| Formula | Symmetry | Case | Functional | Remark | Result | lab value |
|---|---|---|---|---|---|---|
| Zn3As2 | No. 113 | - | r2SCAN meta-GGA | - | volumetric mass density 5.93 g cm⁻³; cohesive energy Ec 2.23 eV/atom | Zn3As2 (phase not stated): density 5.528 g/cm³ (298 K) |
| TlGaO2 | P212121 | - | r2SCAN+rVV10 | - | bulk modulus B 74 GPa | - |
| Rh3Se4 | No. 12 | - | optB86b-vdW | - | ΔEf -0.35 eV/atom | - |
| Zr2CaN3 | No. 12 | - | r2SCAN meta-GGA | - | G-modulus 154 GPa; modulus of elasticity in tension 369 GPa | - |
| GaRh3S6 | P21 | (010) surface | r2SCAN meta-GGA | - | E_surf 0.73 J/m2 | - |
| Nd2Ba3F12 | No. 174 | - | DFT-LDA | 4f levels left out | theoretical bandgap 6.86 eV | - |
| RhYTe | No. 216 | - | r2SCAN+rVV10 | - | volumetric mass density 7.81 g cm⁻³; energy relative to competing phases -50 meV atom⁻¹; cohesive energy Ec 5.47 eV/atom | - |
| C15 Co2Lu | - | no spin | r2SCAN meta-GGA | - | average volume per atom 14.0 A^3/atom | Co2Lu (Fd-3m): volume 15.06 Å³/atom (diffraction) |
| Ga3ZnGeP5 | No. 20 | temperature: 300 | Boltzmann equation in the hybrid HSE06 | - | average lattice thermal conductivity at 300 K (HSE06) 55.2 W m⁻¹ K⁻¹; lowest directional lattice thermal conductivity at 300 K from the Boltzmann transport equation with HSE06 46.88 W m⁻¹ K⁻¹; κph anisotropy ratio (max/min, 300 K, HSE06-BTE) 1.28; average phonon linewidth as a percentage of frequency at 300 K from a BTE calculation at the HSE06 level 0.60 % | - |
| TeSe2 | No. 13 | - | r2SCAN meta-GGA | - | average volume per atom 33.2 A^3/atom | - |
| Nb2O3N | Imm2 | - | r2SCAN meta-GGA | - | ΔEf -2.31 eV/atom | - |
| YAg3Te3 | R-3 | - | a thermal average over PBEsol's bands (fitted to HSE06's, with spin-orbit coupling) | not converged | conduction-band conductivity mass m*σ based on HSE06 band energies 0.311 m0 | - |
| In2TeSe | No. 160 | - | HSE06 hybrid DFT | - | theoretical minimum vertical gap between the valence and conduction bands 0.80 eV | - |
| Ga2MgGeN4 | No. 121 | temperature: 300, mass of: N, mass: 32.0 | Boltzmann equation in PET-MAD, on a structure that the potential relaxed and DFT didn't, with N's mass set to 32 | - | average lattice thermal conductivity at 300 K from the Boltzmann transport equation (machine-learned potential, mass of one element changed) 66.06 W m⁻¹ K⁻¹; lattice thermal conductivity along the most conductive direction at 300 K from the Boltzmann transport equation (machine-learned potential, atomic mass of one element changed) 66.08 W m⁻¹ K⁻¹; lowest directional κL at 300 K from the phonon Boltzmann transport equation using a machine-learning interatomic potential, with one element's mass modified 66.03 W m⁻¹ K⁻¹; κ_lat anisotropy (max/min) at 300 K from the phonon BTE using an ML potential, with mass substitution on one element 1.00; directionally averaged lattice thermal conductivity of the isotopically pure crystal at 300 K from the Boltzmann transport equation using a machine-learned interatomic potential, with a modified mass for one element 70.10 W m⁻¹ K⁻¹; MLIP-BTE average phonon linewidth normalized by frequency at 300 K with mass substitution on one element 0.26 % | - |
| BiSn2In | No. 59 | - | r2SCAN+rVV10 | - | ΔEf 0.05 eV/atom | - |
| Mo2N | No. 141 | (101) surface plane | r2SCAN meta-GGA | - | WF 3.87 eV | Mo2N (phase not stated): work function 5.33 eV |